Crystal & Symmetry & Case & Functional & Remark & Result & experimental value \\
\hline
Mn2NiO6Sn & R3, no. 146 & -1.5% biaxial strain in the (0001) plane & MS2 & - & largest spin moment on one atom 3.929 μB & - \\
CNNbTa & P3m1, no. 156 & +1% biaxial strain in the (0001) plane & DFT-PBE & - & strain normal to the (0001) plane -0.524 % & - \\
4H-SnS2 & P63mc & - & GW (G0W0 from LDA) & - & calculated smallest direct gap 2.219 eV & SnS2 (P-3m1): smallest direct gap 2.88 eV (optical measurement) \\
CsI6RbSn & F-43m, no. 216 & - & PET-OMat-S (machine-learned potential) & without LO-TO splitting & highest zone-center phonon frequency 150 cm-1 & - \\
Ga5AlN6 & P31m & +3% biaxial strain in the (0001) plane & DFT (LDA) & - & energy relative to the unstrained cell 26.93 meV/atom; mean in-plane stress, positive in tension 12.31 GPa & - \\
O6Pb2SnTi & I4mm, no. 107 & +0.8% biaxial strain in the (001) plane & DFT-r2SCAN & - & hole mass (harmonic mean over directions) 0.677 m_e; energy relative to the unstrained cell 1.235 meV/atom; mean in-plane stress, positive in tension 2.151 GPa & - \\
PdPtSi2 & Pmn21, no. 31 & -0.8% biaxial strain in the (001) plane & PET-OMat-S (machine-learned potential) & - & energy relative to the unstrained cell 1.509 meV/atom; mean in-plane stress, positive in tension -1.904 GPa & - \\
Br3CaCs & P63/mmc, no. 194 & - & DFT (LDA) & - & calculated band gap 3.97 eV & - \\
2H-WTe2 & P63/mmc & - & HSE06@PBE & - & calculated band gap 1.16 eV & WTe2 (1T', 6-layer polytype): band gap 0.06 eV (quantum spin Hall monolayer on bilayer graphene/6H-SiC, scanning tunneling spectroscopy) \\
stage-2 lithiated graphite (C12Li) & - & - & DFT (LDA) & - & volume 8.3 Å³/atom & - \\
Hf3Nb2Se10 & I4/mmm, no. 139 & - & SCAN & - & volume 22.4 Å³/atom & - \\
AgAl & R-3m, no. 166 & -1.2% biaxial strain in the (0001) plane & PET-OMAD-S (machine-learned potential) & - & volume 15.8 Å³/atom & - \\
ordered Sn0.5Ge0.5O2 & Cmmm, no. 65 & - & PBE0@PBE & - & calculated smallest direct gap 3.072 eV & - \\
Mn2Ni3Pt3 & P4mm, no. 99 & - & DFT-r2SCAN & - & net magnetic moment 1.33 μB/atom & - \\
Ga4SSe2Te & P3m1, no. 156 & - & DFT-HSE06 & - & calculated smallest direct gap 1.349 eV & - \\
15R-SZn & - & - & DFT-r2SCAN & - & volume 19.6 Å³/atom & volume 19.85 Å³/atom (15-layer polytype, diffraction) \\
ReSSe & R3m & - & DFT (LDA) & - & lowest optical phonon at the zone centre (negative if imaginary) 149.8 cm⁻¹ & - \\
As2Cl12Cs4Mg & R-3m, no. 166 & +1% biaxial strain in the (10-10) plane & PBE+D3(BJ) & doubtful & hole mass (harmonic mean over directions) 1.930 m_e & - \\
Hg5S2SeTe2 & I4mm, no. 107 & - & DFT-PBEsol & - & density of states within about 0.2 eV of the Fermi level 0.496 states/eV per atom & - \\
BIn3N6Sc2 & Cm, no. 8 & - & DFT-PBE & - & hole mass (harmonic mean over directions) 0.697 m_e & - \\
CdSiN2 & P-6m2 & - & optB86b-vdW & - & calculated band gap 0.00 eV & - \\
β-O6P2Zn & - & - & DFT-PBEsol & - & shortest distance from P to its first shell of neighbours 1.488 Å; longest distance from P to its first shell of neighbours 1.615 Å & - \\
Al2GaIn5N6Sb2 & Pm, no. 6 & - & PET-MAD-S 1.6 (machine-learned potential) & - & volume 17.1 Å³/atom & - \\
HfN & P63mc & - & DFT-PBEsol & - & formation energy -1.44 eV/atom & HfN (cubic, Fm-3m): formation enthalpy -373.6 kJ/mol (298 K) \\